Crystal & Symmetry & System & observed & Method & Remark & Result \\
\hline
Ga1 In1 O3 & R3c, rhombohedral & under biaxial strain of +3% in the (0001) plane, other dimensions fixed & - & PBE & - & mean nearest-neighbour distance 2.032 angstrom; smallest first-neighbour distance of gallium 1.992 angstrom; longest Ga–neighbour distance in the first coordination sphere 2.228 angstrom \\
Mo1 Re1 Te4 & - & 2D form, uniaxial Δa/a$_{0}$ = +2.4%, with a the shortest lattice vector & - & LDA & - & WF 4.64 eV \\
Ba1 Ca1 O6 Zr2 & Fm$\bar{3}$m, cubic & - & - & MACE-MPA-0 (machine-learned potential) & - & Voigt–Reuss–Hill shear modulus 84.36 GPa; Young's modulus E in the Hill approximation 214.4 GPa; elastic stiffness constant C$_{11}$ 305.9 GPa; elastic stiffness constant C$_{12}$ 80.66 GPa; elastic stiffness constant C$_{44}$ 69.44 GPa; VRH Poisson's ratio 0.271 \\
S5 Se3 W4 & Cm, monoclinic & ordered Cm structure with 35% unlike-atom pairs & - & LDA & - & calculated smallest valence-to-conduction band gap at the same k-point 1.150 eV \\
Al4 As1 P3 & Amm2, orthorhombic & - & - & SevenNet-l3i5 (machine-learned potential) & - & Voigt–Reuss–Hill shear modulus 38.45 GPa; Young's modulus E in the Hill approximation 99.76 GPa; VRH Poisson's ratio 0.297; Vickers hardness (empirical model) 5.806 GPa; longitudinal sound speed in the polycrystalline material 7.056 km/s; polycrystalline transverse sound velocity 3.791 km/s \\
Fe1 Na1 O2 & C2/m, monoclinic & under biaxial strain of +1.5% in the (001) plane, other dimensions fixed & - & PET-OMat-S (machine-learned potential) & - & strain energy 4.927 meV per atom; mean in-plane stress σ$_{∥}$ (positive = tensile) 4.619 GPa \\
Ca2 La1 & Fd$\bar{3}$m, cubic & - & - & PBEsol & - & density of states N(E) averaged over approximately E$_{F}$ ± 0.2 eV 2.712 states/eV per atom \\
B1 In1 P2 & R3m, rhombohedral & +1.5% equibiaxial strain in (10$\bar{1}$0) & - & PBE & - & density of states N(E) averaged over approximately E$_{F}$ ± 0.2 eV 0.067 states/eV per atom; strain energy 4.598 meV per atom; mean in-plane stress σ$_{∥}$ (positive = tensile) 2.671 GPa \\
SnSi2CGe2 & I-4m2 & +1.6% biaxial strain in the (001) plane, other dimensions held & - & PBEsol & doubtful & density of states N(E) averaged over approximately E$_{F}$ ± 0.2 eV 0.303 states/eV per atom; strain energy 4.579 meV per atom \\
LaScO3 & P3m1 & on the lattice of LaLuO3 & - & PBEsol & - & mean distance between the scandium site and the 4 closest atoms 2.114 angstrom \\
S4 Si1 Zr1 & R$\bar{3}$m, rhombohedral & - & - & AM05 & doubtful: it includes the strain energy of another functional's geometry & enthalpy of formation -0.52 eV/atom \\
baddeleyite (ZrO$_{2}$) & - & [010] axis strained uniaxially by +2% & - & SevenNet-l3i5+D3(BJ) (machine-learned potential) & - & strain energy 3.593 meV per atom; σ$_{uniaxial}$ (tensile > 0) 4.970 GPa \\
Ge1 S1 Se1 & - & 2D form & - & HSE06 & - & conduction band minimum below the vacuum level 5.67 eV \\
O4 S1 Ta2 & C2/m, monoclinic & - & - & SevenNet-0 (machine-learned potential) & without LO-TO splitting & top zone-centre optical mode 925 cm-1 \\
O8 Si1 Sn3 & Pmmm, orthorhombic & ordered Pmmm structure with 0% unlike-atom pairs & - & MACE-MPA-0+D3(BJ) (machine-learned potential) & - & mean atomic volume 11.3 Å³ per atom \\
Cu1 Ga1 Ni1 Pd1 & F$\bar{4}$3m, cubic & at 10 GPa & - & PBE & - & density of states N(E) averaged over approximately E$_{F}$ ± 0.2 eV 0.518 states/eV per atom; average v$_{F}$ 5.708 10⁵ m/s \\
palladinite (PdO) & - & - & - & PBE & - & Voigt–Reuss–Hill shear modulus 35.17 GPa; Young's modulus E in the Hill approximation 98.23 GPa; elastic stiffness constant C$_{11}$ 208.0 GPa; elastic stiffness constant C$_{12}$ 91.55 GPa; elastic stiffness constant C$_{13}$ 145.3 GPa; elastic stiffness constant C$_{33}$ 316.7 GPa \\
S1 Se1 Ti1 & - & 2D form & - & GFN1-xTB (tight binding) & - & average in-plane Young's modulus of the sheet 39.50 N/m \\
Ca2 Hf1 O6 Zr1 & Fm$\bar{3}$m, cubic & - & - & HSE06 & - & calculated smallest valence-to-conduction band gap at the same k-point 5.096 eV \\
B1 In1 N1 P1 & P3m1, trigonal & - & - & PET-OMat-S (machine-learned potential) & - & elastic stiffness constant C$_{44}$ 32.51 GPa; VRH Poisson's ratio 0.292; longitudinal sound speed in the polycrystalline material 6.328 km/s; polycrystalline transverse sound velocity 3.428 km/s; elastic-constant Debye temperature T$_{D}$ 471.2 K \\
ScInN2 & Fd-3m & - & - & PBE & - & mean atomic volume 12.3 Å³ per atom \\
N1 V1 & P6$_{3}$/mmc, hexagonal & -1% equibiaxial strain in (0001) & unstrained N1 V1 (Fm-3m): volume = 8.82 Å³/atom (293 K, diffraction) & PBEsol & - & mean atomic volume 8.2 Å³ per atom \\
Cd6 S3 Se1 Te2 & P3m1, trigonal & under biaxial strain of +4.5% in the (0001) plane, other dimensions fixed & - & PBE & - & strain energy 31.65 meV per atom; mean in-plane stress σ$_{∥}$ (positive = tensile) 3.631 GPa \\
Hf4 Sn1 Zn1 & C2/m, monoclinic & -1.5% equibiaxial strain in (001) & - & PET-OMat-S (machine-learned potential) & - & mean atomic volume 20.6 Å³ per atom \\
lonsdaleite Ge & - & under biaxial strain of +3.6% in the (0001) plane, other dimensions fixed & - & Tersoff (force field) & - & wavenumber of the lowest-lying optical phonon at the Brillouin zone centre (negative if imaginary) 104.4 cm-1 \\
RuCo2NiSi8 & C2/m & - & - & GFN1-xTB (tight binding) & - & mean atomic volume 14.6 Å³ per atom \\
Ag1 B2 C2 Li1 & P$\bar{3}$m1, trigonal & - & - & revPBE & - & calculated electronic band gap 0.00 eV \\
Cd3 Ti1 & Fm$\bar{3}$m, cubic & at 8 GPa & - & PBE & - & average v$_{F}$ 2.823 10⁵ m/s \\
2H-WSSe & P63mc & - & - & GFN1-xTB (tight binding) & - & mean atomic volume 17.8 Å³ per atom \\
Cl1 N1 Na2 & P$\bar{6}$m2, hexagonal & - & - & PBE & - & density of states N(E) averaged over approximately E$_{F}$ ± 0.2 eV 0.277 states/eV per atom \\
Pd1 Pt1 Si2 & Pmn2$_{1}$, orthorhombic & -2% equibiaxial strain in (001) & - & LDA & - & mean atomic volume 14.3 Å³ per atom \\
Al3 In2 N8 Sc3 & Pm, monoclinic & at the lattice parameters of In$_{2}$Ga$_{3}$Al$_{3}$N$_{8}$ & - & PBE & - & conduction-band effective mass 0.35 m0 \\